According to HSEsol, the La-Y-Au-Hg compound La₅YAu₄Hg₂ (I4mm) has a volume of 26 Å³ per atom.
According to r2SCAN meta-GGA, Al₄NPAs₂ (Amm2) has a volume of 19 Å³ per atom.
At the vdW-DF3-opt2 level, the Ca-Pt compound Ca₄Pt (Pm3̄m) shows a volume of 35 Å³ per atom.
At the Stillinger-Weber (force field) level, cubic zinc(II) selenide (-1.5% strain applied along the [001] axis) shows a volume of 23 Å³ per atom. Measurements on unstrained ZnSe (F-43m) find a volume of 22.76 Å³/atom (diffraction).
According to r2SCAN meta-GGA, cesium potassium aluminum hydride (Cs₂KAlH₆) (Fm3̄m) has a volume of 17 Å³ per atom.
At the DFT (PBEsol) level, barium scandium oxide (Ba₂Sc₂O₅) (C2/m) shows a volume of 16 Å³ per atom.
At the PET-MAD-S 1.6+D3(BJ) (machine-learned potential) level, MgZnBe2Se4 (I-4) shows a volume of 20 Å³ per atom.
At the SevenNet-0 (machine-learned potential) level, ordered Cd₀.₂Mg₀.₈S₀.₈Se₀.₂ (I4̄m2) shows a volume of 24 Å³ per atom.